Calculations on VInF₃ (space group Pm3̄m, cubic) with HSE06 yield a mean atomic volume of 14.9 Å³ per atom.
With SevenNet-0 (machine-learned potential), we obtain for Co4Mn3NiB4 (space group Amm2) a mean atomic volume of 8.9 Å³ per atom.
With r2SCAN, we obtain for Ba₃GaO (space group Pm3̄m, cubic) a mean atomic volume of 32.0 Å³ per atom.
Experiment gives ZnSiO3 (C2/c) a volume of 11.05 Å³/atom (diffraction). With r2SCAN, we obtain for zinc metasilicate (ZnSiO₃) (space group R3̄c, rhombohedral) a mean atomic volume of 10.7 Å³ per atom.
Calculations on SnSi₇ (space group R3, rhombohedral) (under biaxial strain of +4.5% in the (0001) plane) with MACE-MPA-0 (machine-learned potential) yield a mean atomic volume of 21.3 Å³ per atom.
Measurements on NiSn (P63/mmc) find a volume of 18.18 Å³/atom (diffraction). With optB86b-vdW, we obtain for NiSn (space group P63/mmc) a mean atomic volume of 17.2 Å³ per atom.
Calculations on LuCoPO (space group P4/nmm, tetragonal) (under biaxial strain of -1.5% in the (001) plane) with HSE06 yield a mean atomic volume of 13.6 Å³ per atom.
Calculations on HfPt₄Se₉Te (space group P3m1, trigonal) (under biaxial strain of +1.6% in the (0001) plane) with r2SCAN+rVV10+SOC yield a mean atomic volume of 22.6 Å³ per atom.
Calculations on ruthenium monoboride (RuB) (space group P6₃/mmc, hexagonal) with PBEsol yield a mean atomic volume of 10.0 Å³ per atom.
Calculations on LaCo₂SiAs (space group I4mm, tetragonal) with r2SCAN yield a mean atomic volume of 16.6 Å³ per atom.
Calculations on SrLiBi (space group I4₁md, tetragonal) with HISS yield a mean atomic volume of 30.4 Å³ per atom.
Calculations on TiNiPd₂ (space group P4/mmm, tetragonal) (P = 9 GPa) with r2SCAN yield a mean atomic volume of 13.1 Å³ per atom.
Measurements on TiRhAs (Pnma) find a volume of 14.88 Å³/atom (diffraction). With r2SCAN, we obtain for TiRhAs (space group F4̄3m, cubic) a mean atomic volume of 16.7 Å³ per atom.
When unstrained NbS (P63/mmc) is measured, the volume is 15.42 Å³/atom (diffraction). Calculations on NiAs-type niobium monosulfide (space group P6₃/mmc, hexagonal) (ε_[11̄00] = -1%, uniaxial) with MACE-MPA-0 (machine-learned potential) yield a mean atomic volume of 15.7 Å³ per atom.
Calculations on CdHg3Zn4Se8 (space group P3m1) with r2SCAN yield a mean atomic volume of 25.9 Å³ per atom.
Calculations on AgCuHgGeSe₄ (space group I4̄, tetragonal) (under biaxial strain of -0.5% in the (100) plane) with HISS yield a mean atomic volume of 24.5 Å³ per atom.